Computed values

Crystal	Space group	Method	Result	measured
cubic CsSnI3	No. 221	r2SCAN+rVV10	volume per atom 46.6 Å^3/atom	CsSnI3 (Pnma): volume = 43.59 Å³/atom (300 K, diffraction)
monoclinic Al1 Li1 Ni3 O5	No. 8	r2SCAN	bulk modulus 191 GPa	-
ThCr2Si2-type ScCo2Si2	-	PBE	density 5.32 g/cm³; energy relative to competing phases -39 meV per atom; cohesive energy (E_coh) 5.44 eV/atom; total density of states (TDOS) at EF 0.53 per eV per atom	-
Gd2S3-type Sc2O3	-	HSE06	computed smallest valence-to-conduction band separation at the same k-point 4.04 eV; density 4.44 g/cm³; energy relative to competing phases 180 meV per atom	Sc2O3 (Ia-3): band gap = 6.0 eV (approximate); Sc2O3 (cubic, Ia-3): density = 3.841 g/cm³ (theoretical density)